First-principles data

When ScN (Fm-3m) is measured, the volume is 11.46 Å³/atom (diffraction). We ran r2SCAN meta-GGA on scandium nitride [P63/mmc] and found that its mean atomic volume is 11.4 Å3/atom.
When potassium calcium bromide [Cmcm] is calculated with r²SCAN+rVV10, the mean atomic volume is 31.4 Å3/atom.
We ran r2SCAN meta-GGA on RuBe2 [P-62m] and found that its mean atomic volume is 10.5 Å3/atom.
When LuGaTe2 [Fd-3m] is calculated with r2SCAN meta-GGA, the mean atomic volume is 30.2 Å3/atom.